Computed values

OFR2 gives Nb3Mo (space group Immm) a density of states within about 0.2 eV of the Fermi level of 0.984 states/eV per atom and a mean Fermi velocity of 4.714 10⁵ m/s.
PET-MAD-S 1.6 (machine-learned potential) predicts that Zr2Cu (space group #12) (at 5 GPa) has a lowest optical phonon at the zone centre (negative if imaginary) of 86.91 cm⁻¹.
r²SCAN gives In3AlP3As (space group #6) a computed smallest direct gap of 1.293 eV.
r²SCAN gives AgCs3Te (space group #176) (-1% uniaxial strain along [0001]) a lattice constant a of 10.07 Å, a lattice constant c of 5.562 Å, a density of 4.307 g/cm³, a mean distance to the nearest neighbour of 3.440 Å, a shortest distance from Cs to its first shell of neighbours of 3.507 Å and a longest distance from Cs to its first shell of neighbours of 3.939 Å.
In experiments on unstrained VRh (P4/mmm), the volume is 13.58 Å³/atom (diffraction). r2SCAN+SOC gives VRh (space group P2/m) (+1% biaxial strain in the (001) plane) a volume of 13.6 Å³ per atom.
PET-OMAD-S (machine-learned potential) gives HfCaN2 (space group #166) a volume of 12.7 Å³ per atom.
In experiments on unstrained SiS2 (bulk chain structure of edge-sharing tetrahedra, Ibam), the highest zone-centre phonon is 630 cm⁻¹ (Raman). rVV10 predicts that HP1-silicon(IV) sulfide (+0.8% uniaxial strain along [010]) (remark: without LO-TO splitting) has a highest zone-center phonon of 569 cm⁻¹.
r2SCAN+SOC predicts that Li2PtCa (space group #123) has a density of states within about 0.2 eV of the Fermi level of 0.315 states/eV per atom.
HSE gives IrLaSb2 (space group #129) a lowest optical phonon at the zone centre (negative if imaginary) of 59.66 cm⁻¹.
GGA-PBEsol predicts that SrMgAl4 (space group P6/mmm) has a phonon-limited resistivity at 300 K of 16.5 μΩ cm.
GGA-PBEsol predicts that Sn2Ge3 (space group #12) has a formation energy of 0.04 eV per atom.
HISS gives Mg2ZnCaO4 (space group #25) a computed band gap of 5.30 eV.
r²SCAN gives Bi2GaAu3 (space group #139) a density of states within about 0.2 eV of the Fermi level of 0.407 states/eV per atom.
HSE gives Sc2SeP (space group #166) a volume of 19.4 Å³ per atom.
GGA-PBEsol gives Sn2Si3Ge3 (space group #6) a shear modulus (Hill average) of 42.22 GPa, a Young's modulus (Hill average) of 104.7 GPa, a highest zone-centre vibration of the computed cell of 385.2 cm⁻¹, an energy of mixing from SnGe3 and SnSi3 in the Pmn21 structure of 10.72 meV/atom, a Poisson's ratio (Hill average) of 0.240 and a Vickers hardness (empirical estimate) of 6.376 GPa.
HSE predicts that NaTe (space group R3m) has a computed smallest direct gap of 0.913 eV.
PET-MAD-S 1.6 (machine-learned potential) predicts that HgZnAu4Cd2Ba2 (space group #21) has a formation energy of -0.56 eV per atom.
r²SCAN predicts that PdK2S2 (space group #71) has a formation energy of -1.10 eV per atom.
GW (G₀W₀@HSE06) gives ZnCdMg2Te4 (space group #25) (+3.38% shear strain between [010] and [100]) a computed band gap of 2.84 eV.
In experiments on VCl3 (R-3), the band gap is 2.08 eV (film, 1 layer, 4.3 K, scanning tunnelling spectroscopy). PBEsol+DMFT predicts that vanadium trichloride (space group #167) has a computed band gap of 0.37 eV.
DFT-LDA predicts that PdSrSb (space group #187) has an elastic Debye temperature of 215.4 K.
vdW-DF2 predicts that Be3Zn2S5 (space group R3m) (remark: doubtful: it includes the strain energy of another functional's geometry) has a formation energy of -1.09 eV per atom.
HSE predicts that ZnAuCuGeSe4 (space group #82) has an electron effective mass of 0.07 electron masses.
AM05 predicts that RhKTe2 (space group #164) has a volume of 28.0 Å³ per atom.
r2SCAN+D3(BJ) predicts that NdHI2 (space group #194) has a formation energy of -1.61 eV per atom.
r²SCAN predicts that Ti4C2SiSn (space group #187) has a resistivity from phonons at 300 K (in the basal plane) of 17.11 μΩ cm, a resistivity from phonons at 300 K (along c) of 39.59 μΩ cm, an electron-phonon coupling constant λ of 0.357 and an electrons' mean free path at 300 K of 7.719 nm.
GGA-PBEsol gives Bi2Ag2O2SSe (space group #99) an electron effective mass of 0.18 electron masses.
PET-OMat-S (machine-learned potential) predicts that gallium(II) oxide (space group #71) (+1.5% biaxial strain in the (001) plane) has an energy relative to the unstrained cell of 4.306 meV/atom and a mean in-plane stress, positive in tension of 3.189 GPa.
GGA-PBEsol predicts that LuTi2AlGa3 (space group Fmm2) has a bulk modulus of 107 GPa.
HSE gives ScK3Cl6 (space group #148) (+2.4% uniaxial strain along [0001]) a mean transverse strain of -0.567 %.
MACE-MPA-0 (machine-learned potential) predicts that PdY (space group #63) (+2.4% uniaxial strain along [010], other dimensions held) has a lowest optical phonon at the zone centre (negative if imaginary) of 84.54 cm⁻¹.
HSE predicts that NiAs-type baria (+2.4% uniaxial strain along [1-100]) has a lowest optical phonon at the zone centre (negative if imaginary) of 75.71 cm⁻¹.